DFT results

compound  space group  lab value  method  remark  result
(010)-oriented Fe₅Ga₃ surface  Cmmm  -  r²SCAN  -  surface energy σ 1.7 J/m^2
HgCdTe2  C2/m  -  r²SCAN  -  net magnetic moment μ 0.0 μB per atom
Sr₂P₂Se₆  P2₁/c  -  an estimate of Ce³⁺'s light (r2SCAN+U ΔSCF and a learned potential's force constants)  -  estimated Stokes shift for trivalent cerium 0.34 eV; estimated spectral width of each of the two luminescence bands of trivalent cerium at 300 K 222 meV
AlSiP3  Pnma  -  r2SCAN+rVV10  -  net magnetic moment μ 0.0 μB per atom
FeB  Cmcm  FeB (Pnma): ordered moment 1.1 μB (for Fe, 4 K, magnetisation), saturation moment per atom 0.56 μB (extrapolated to 0 K)  r²SCAN  -  largest local moment 1.99 μ_B; net magnetization 1.39 T; absolute DOS spin polarization at E_F 48 %; energy of the lowest non-ferromagnetic order relative to the ferromagnetic state 40 meV per magnetic atom
Na₂SiP₂  Ibam  -  r²SCAN  -  cell volume per atom 22 Å³ per atom
(321)-oriented SrAg₉Zn₂ surface  I4₁/amd  -  GGA-PBEsol  -  surface energy σ 1.0 J/m^2
(331)-oriented Lu₂IrIn surface  Fm3̄m  -  r²SCAN  -  WF 3.8 eV
Ca₃Al₂O₆  P2₁  Ca3Al2O6 (Pa-3): Young's modulus 145 GPa  r²SCAN  -  shear modulus μ 41 GPa; tensile modulus 105 GPa
ZrS3  P21/m  -  optB86b-vdW  -  sliding barrier ΔE_slide 2.49 meV Å⁻²
(111̄)-oriented LiNdO₂ surface  P2₁/c  -  r²SCAN  4f levels left out  VBM depth below vacuum 4.2 eV
MgCN₂  I4̄2d  -  HSE06  -  calculated electronic band gap 5.5 eV